Simulation summary

According to HSE06, with r²SCAN's spin-orbit correction and a shift set by hand, chalcopyrite SnMgP2 (wavelength: 470, thickness: 500, diameter: 20, bias: 1.2, gap: HSE06, bands: semilocal, shift: -0.2) (remark: with an input set by hand) has a computed bandgap of the photodiode absorber of 1.89 eV.
According to DD-RSH-CAM with spin-orbit coupling, tetragonal Hg2GeSe4 (I-42m) has a computed E_gap of 1.54 eV. Measurements on Hg2GeSe4 (low-temperature tetragonal, I-4) find a band gap of 1.17 eV.
According to r2SCAN, rhombohedral Al4NiNdGe2 (R-3m) has a degree of current spin polarization (negative when minority-spin dominated) of 0.00 %, a smallest unscreened plasma frequency for any polarisation direction of 2.66 eV, a plasma frequency maximized over polarization directions of 3.75 eV, a resistivity × mean free path (ρλ) of 31.1 10⁻¹⁶ Ω m², a minimum ρλ over the transport axes of 25.5 10⁻¹⁶ Ω m² and a (ρλ)_max (worst axis) of 55.3 10⁻¹⁶ Ω m².
At the r²SCAN+rVV10 level, ScHf3Zr2CuTe2 (Pnma) shows a density of 9.47 g cm⁻³, a decomposition energy ΔEd (compound minus competing phases) of 149 meV atom⁻¹, a cohesion energy of 5.51 eV/atom and an electronic DOS g(EF) of 0.92 per eV per atom.
According to r2SCAN, tetragonal Y4AsSe3 (P4/mmm) has an average volume per atom of 24.1 Å^3/atom.
At the r²SCAN+rVV10 level, rhombohedral CdHg3Br8 (R-3m) shows a shear modulus of elasticity of 6 GPa and a Young's modulus E of 17 GPa.
According to PBEsol, monoclinic IrNiLa2B2 (P2_1) has a magnetic moment per atom of 0.00 μB per atom.
According to r2SCAN, the monoclinic GaKCs2OS2(11-1) surface (P2_1/c) has a specific surface energy of 0.27 J m-2.
At the r²SCAN+rVV10 level, monoclinic GaInCs2Te4 (Cc) shows a largest principal value of the r2SCAN BTE lattice thermal conductivity tensor at 300 K of 0.31 W/m-K.
At the linear response in r²SCAN level, rhombohedral NbTa3Ca4N8 (R-3m) shows a λ of 1.41.
At the Boltzmann equation in the hybrid HSE06 level, monoclinic NiCo2As2O8 (P2_1/c) shows a fractional contribution of the wave-like channel to κph at T = 300 K (BTE, HSE06 force constants) of 9.00 % and an average phonon linewidth-to-frequency ratio at 300 K from the Boltzmann transport equation with HSE06 of 2.40 %.
According to r²SCAN+U, monoclinic MoTiGdO6 (P2_1/m) has a shear modulus of elasticity of 88 GPa and a Young's modulus E of 226 GPa.
At the HSE06 level, tetragonal GaLiGe2P4 (I-42m) shows a computed minimum direct band gap of 1.32 eV.
At the r2SCAN level, hexagonal Pd3SrSb5 (P6/mmm) (non-spin-polarized) shows an average volume per atom of 25.7 Å^3/atom.
According to r2SCAN, V3S (I-42m) has a ΔEf of -0.62 eV/atom.
At the r²SCAN+rVV10 level, orthorhombic NiWLi6As4 (I222) shows an average volume per atom of 16.9 Å^3/atom.
At the HSE06 level, monoclinic Si2TeSe3 (C2) shows a computed E_gap of 2.57 eV.
According to phonons at Γ and the response to a field (r²SCAN), marcasite-type ruthenium diarsenide has a DC dielectric constant specified in the AMSET settings of 31.7 and an effective energy of the polar optical phonons of 36 meV.
According to PBEsol, tetragonal Zr2N (P4_2/mnm) has a computed E_gap of 0.00 eV.
At the r²SCAN+U level, tetragonal MoPb2O4 (P-42_1c) shows a K0 of 43 GPa.
According to r2SCAN, wurtzite MnO (P63mc) has a K0 of 118 GPa. Measurements on MnO (Fm-3m) find a bulk modulus of 154 GPa.
At the r2SCAN level, CuMgVO4(OH) (P212121) shows an average volume per atom of 10.4 Å^3/atom.
According to Boltzmann equation in PET-MAD, on a structure that the potential relaxed and DFT didn't, Cs5AlO4 (P21/c) (temperature: 300) has a ratio of coherences' conductivity κC to total lattice thermal conductivity at 300 K (Boltzmann equation, machine-learned force field) of 60.79 %, a 4ph share of the total scattering rate of heat-carrying phonons at 300 K (phonon BTE with an ML potential) of 14.9 %, a phonon mean free path at which the normalized cumulative κL reaches 0.5 (BTE with an MLFF, T = 300 K) of 1.1 nm, an a-axis lattice thermal conductivity at 300 K (BTE, machine-learned potential) of 0.30 W/m-K, a lattice thermal conductivity along the b axis at 300 K from the Boltzmann transport equation with a machine-learning potential of 0.42 W/m-K and a κph ∥ c (300 K, BTE, ML potential) of 0.34 W/m-K.
At the r2SCAN level, orthorhombic Al2Si2O7 (Pmn2_1) shows an a-axis lattice thermal conductivity at 300 K (r2SCAN, phonon BTE) of 3.08 W/m-K, a r2SCAN lattice thermal conductivity κL in the b direction at 300 K from the phonon Boltzmann equation of 6.13 W/m-K, a c-axis lattice thermal conductivity at 300 K from the Boltzmann transport equation with r2SCAN of 6.26 W/m-K, a MFP below which phonons contribute 50% of κ_lat at 300 K (r²SCAN, BTE) of 23.3 nm, an isotopically pure average lattice thermal conductivity at 300 K (r2SCAN, BTE) of 5.18 W/m-K and a 4-phonon to total scattering rate ratio for heat-carrying modes (phonon BTE, r2SCAN, 300 K) of 26.7 %.